Calculated properties

Q: What does GGA-PBEsol give for AgCuO2 in No. 53?
A: The ρ(300 K) is 72.4 μΩ·cm.

Q: What does GGA-PBEsol give for Mg2Hf4CN in No. 164?
A: The ρ(300 K) is 23.9 μΩ·cm.

Q: What does GGA-PBEsol give for La2AgIn3 in No. 156 (remark: doubtful)?
A: The ρ(300 K) is 44.5 μΩ·cm.

Task: estimate the GGA-PBEsol result for Hf3Sn in Pm-3m.
Answer: ρ(300 K) 37.1 μΩ·cm

Q: What does GGA-PBEsol give for Sr2Pd3 in Immm?
A: The ρ(300 K) is 14.2 μΩ·cm.

Task: estimate the GGA-PBEsol result for Mg3Rh2PdIn3 in No. 189.
Answer: ρ(300 K) 16.3 μΩ·cm

Task: estimate the GGA-PBEsol result for MgZnSi in No. 216 (lattice parameters set to MgZnGa values).
Answer: ρ(300 K) 20.3 μΩ·cm

Task: estimate the GGA-PBEsol result for CaPt3Ga4 in P4/mmm.
Answer: ρ(300 K) 17.0 μΩ·cm

Q: What does GGA-PBEsol give for L12 PtPd3?
A: The ρ(300 K) is 8.8 μΩ·cm.

Q: What does r²SCAN give for SrMg2PtIn in No. 107?
A: The ρ(300 K) is 15.2 μΩ·cm.

Q: What does r²SCAN give for Zr3HfZn4 in No. 123 (remark: doubtful)?
A: The ρ(300 K) is 31.0 μΩ·cm.

Task: estimate the GGA-PBEsol result for YAg2Si2 in I4/mmm.
Answer: ρ(300 K) 11.0 μΩ·cm

Q: What does GGA-PBEsol give for Sc2AgZn in No. 123?
A: The ρ(300 K) is 33.3 μΩ·cm.

Task: estimate the GGA-PBEsol result for MoRh6Al in P4/mmm.
Answer: ρ(300 K) 13.2 μΩ·cm

Q: What does r²SCAN give for TiGeSi in No. 43?
A: The ρ(300 K) is 13.3 μΩ·cm.

Q: What does r²SCAN give for HfZrTi2N4 in Pmm2?
A: The ρ(300 K) is 23.3 μΩ·cm.

Q: What does GGA-PBEsol give for WTiSiGe3 in No. 38?
A: The ρ(300 K) is 14.5 μΩ·cm.

Q: What does GGA-PBEsol give for MgAuPtAl in No. 216?
A: The ρ(300 K) is 10.4 μΩ·cm.

Task: estimate the r²SCAN result for Sc3CuAl3Si2 in No. 189.
Answer: ρ(300 K) 29.6 μΩ·cm

Q: What does GGA-PBEsol give for HfIr4Al3 in No. 123?
A: The ρ(300 K) is 8.8 μΩ·cm.

Task: estimate the r²SCAN result for delafossite PdCoO2.
Answer: ρ(300 K) 4.8 μΩ·cm
In the lab, PdCoO2 (R-3m) shows a resistivity of 3.1 μΩ cm (delafossite 3R, in the basal plane, 295 K, four-wire transport on focused-ion-beam-patterned crystal).

Task: estimate the GGA-PBEsol result for NiZnAl4 in No. 141.
Answer: ρ(300 K) 6.1 μΩ·cm

Task: estimate the GGA-PBEsol result for TiMo7 in No. 123.
Answer: ρ(300 K) 6.6 μΩ·cm

Q: What does GGA-PBEsol give for Ti4C2GeSn in P-6m2?
A: The ρ(300 K) is 18.4 μΩ·cm.

Q: What does r²SCAN give for MgZrAg in No. 194?
A: The ρ(300 K) is 40.5 μΩ·cm.

Q: What does GGA-PBEsol give for MoP2 in No. 12?
A: The ρ(300 K) is 44.5 μΩ·cm.
Experimentally, MoP2 (orthorhombic Cmc21) has a resistivity of 25.78 μΩ cm (single crystal, 300 K, four-probe resistivity).

Q: What does r²SCAN give for LaScPtSi2 in I-4m2?
A: The ρ(300 K) is 33.0 μΩ·cm.

Q: What does GGA-PBEsol give for HfAg5 in No. 189?
A: The ρ(300 K) is 20.0 μΩ·cm.

Q: What does GGA-PBEsol give for Zr3C2 in No. 166?
A: The ρ(300 K) is 19.4 μΩ·cm.

Q: What does r²SCAN give for TaTiGe2Si2 in No. 38?
A: The ρ(300 K) is 22.4 μΩ·cm.

Task: estimate the GGA-PBEsol result for Ti3W2Al in No. 123.
Answer: ρ(300 K) 25.9 μΩ·cm

Task: estimate the GGA-PBEsol result for In2GaNSb2 in No. 156 (-1.5% equibiaxial strain in (11-20)) (remark: doubtful).
Answer: ρ(300 K) 139.1 μΩ·cm